Calculated properties

Within PET-OMAD-S (machine-learned potential), GaBP2 in R3m is found to have a minimum optical phonon frequency ω_min at the Γ point (imaginary modes negative) of 113.8 cm⁻¹.

Within PET-OMat-S (machine-learned potential), MgZnO₂ in P6̄m2 ([11̄00] axis strained uniaxially by +2%) is found to have an E(ε) − E(0) of 1.504 meV/atom and a tension-positive uniaxial stress of 2.085 GPa.

GaAlNP in Pmm2 was studied in PBE, where its theoretical bandgap equals 0.00 eV.

WAlN₂ in P3m1 was studied in PBEsol, where its volume per atom equals 11.0 A^3/atom.

Within PET-OMAD-S (machine-learned potential), C15 ScAl2 in Fd-3m is found to have a polycrystalline longitudinal sound velocity of 7.218 km s⁻¹, a polycrystalline shear wave velocity of 4.423 km s⁻¹ and an elastic-constant Debye temperature T_D of 557.1 K.

Within PBEsol, wurtzite ZnTe in P63mc (-2.4% biaxial strain in the (0001) plane) is found to have a strain perpendicular to the (0001) plane of 1.360 %.

Within r2SCAN, TaAl in P4/mmm is found to have a heat of formation of -0.28 eV atom⁻¹. Measurements on TaAl (phase not stated) find a formation enthalpy of -19.2 kcal/mol (298 K).

InAlN₂ in P3m1 ((0001)-plane biaxial strain: -1.6%) was studied in PBEsol, where its theoretical minimum direct band gap equals 0.884 eV. Experimentally, Al0.5In0.5N (alloy, wurtzite, P63mc) has an optical gap of 2.56 eV (film, sputtered on sapphire, degenerate n-type 10^20-10^21 cm-3, Burstein-Moss shifted).

CaSSe₄ in Cmcm was studied in r2SCAN, where its volume per atom equals 30.6 A^3/atom.

Within PET-OMAD-S (machine-learned potential), C15 CaIr₂ is found to have a K_0 of 170 GPa.

rock-salt tin arsenide in Fm3̄m was studied in r2SCAN, where its D(E) averaged from about 0.2 eV below to about 0.2 eV above E_F equals 0.308 states/eV per atom, its average Fermi velocity equals 15.06 10⁵ m/s, its direction-averaged Drude plasma frequency equals 8.791 eV and its directionally averaged resistivity–mean free path product equals 9.647 10⁻¹⁶ Ω m².

Within PBEsol, In in I4/mmm is found to have a C13 of 43.22 GPa, a C33 of 50.01 GPa, a C44 of 13.23 GPa, a direction-averaged Drude plasma frequency of 10.74 eV, a Drude plasma frequency for light polarized in the basal plane of 10.87 eV and a free-carrier plasma energy in the c direction of 10.47 eV. Experimentally, it has a C13 of 41 GPa (tetragonal, In type), a C33 of 44.4 GPa (single crystal, 293 K), a C44 of 6.55 GPa (single crystal, 293 K) and a plasma energy of 10.9 eV (unrestricted Drude plus two-Lorentz fit).

Within PBEsol, InAl2As2Sb in I-4m2 is found to have an electron effective mass m* of 0.07 m_e.

Rb₄Br₃Cl in Pm3̄m was studied in PBEsol, where its static dielectric constant ε_0 equals 5.7. Experiment gives RbCl0.25Br0.75 (alloy, Fm-3m) a static permittivity of 5.08 (single crystal, 298 K).

Within PET-OMat-S (machine-learned potential), HfTi₂C₂N in P3̄m1 is found to have a K_0 of 246 GPa.

CaGeO3 in R-3c was studied in HSE06@PBE, where its theoretical bandgap equals 4.67 eV.

Within LDA, hafnium dibromide in Fm3̄m (remark: doubtful) is found to have an average Fermi velocity of 2.105 10⁵ m/s.

Within PBEsol, rock-salt hafnium nitride in Fm3̄m (at a pressure of 6 GPa) is found to have a theoretical bandgap of 0.00 eV. Measurements on HfN (Fm-3m) at ambient pressure find a band gap of 0 eV (a metal, no gap).

rock-salt CsH in Fm-3m was studied in revTPSS, where its volume per atom equals 32.6 A^3/atom. When it is measured, the volume is 32.40 Å³/atom (diffraction).

Within PBEsol, antifluorite sodium sulfide (at a pressure of 3 GPa) is found to have a ν_H of 0.295, a polycrystalline longitudinal sound velocity of 5.785 km s⁻¹, a polycrystalline shear wave velocity of 3.118 km s⁻¹ and an elastic-constant Debye temperature T_D of 374.9 K.

ZrVC₂ in P4/mmm was studied in PBEsol, where its ρ_calc equals 6.365 g/cc, its mean distance to the closest neighbouring atom equals 2.190 Å, its cell parameter a equals 3.146 Å, its c-axis length equals 4.379 Å and its average of the 6 shortest interatomic distances from the Zr site equals 2.213 Å.

Within PBE, WSi in Pm-3m is found to have a D(E) averaged from about 0.2 eV below to about 0.2 eV above E_F of 1.097 states/eV per atom and an average Fermi velocity of 4.547 10⁵ m/s.

AgSn3 in P-3m1 was studied in AM05, where its heat of formation equals 0.07 eV atom⁻¹.

CaCN2 in R-3m was studied in LDA, where its m_h* (harmonic average over directions) equals 0.763 m_e.

anatase hafnium oxide was studied in PET-OMAD-S (machine-learned potential), where its Hill-averaged shear modulus G_H equals 29.64 GPa, its aggregate Young's modulus Y (VRH) equals 84.53 GPa, its C11 equals 360.2 GPa, its C12 equals 105.6 GPa, its C13 equals 143.4 GPa and its C33 equals 227.3 GPa. Experiment gives HfO2 (P21/c) a shear modulus of 109.2 GPa (powder, sonic resonance at room temperature). Experiment gives HfO2 (phase not stated) a Young's modulus of 220 GPa.

ScGaAl2N4 in P-42m (+1.2% biaxial strain in the (001) plane) was studied in MACE-MPA-0 (machine-learned potential), where its minimum optical phonon frequency ω_min at the Γ point (imaginary modes negative) equals 191.3 cm⁻¹.

YPd₂In in Fm3̄m was studied in PBEsol, where its ρ_calc equals 9.234 g/cc, its mean distance to the closest neighbouring atom equals 2.898 Å, its cell parameter a equals 6.692 Å and its average of the 8 shortest interatomic distances from the Pd site equals 2.898 Å.

Mg₃NF₃ in Pm3̄m was studied in PBE, where its minimum optical phonon frequency ω_min at the Γ point (imaginary modes negative) equals 194.1 cm⁻¹.

Within PBE, LaPd₂Ge₂ in I4/mmm is found to have a D(E) averaged from about 0.2 eV below to about 0.2 eV above E_F of 0.522 states/eV per atom.

VCr₃ in Fm3̄m was studied in SevenNet-l3i5 (machine-learned potential), where its volume per atom equals 12.0 A^3/atom.

HfSiC₂ in R3m ((0001)-plane biaxial strain: -2.4%) was studied in SCAN (remark: doubtful), where its electron effective mass m* equals 0.60 m_e.

Within WC, B3 aluminum phosphide is found to have a volume per atom of 20.7 A^3/atom.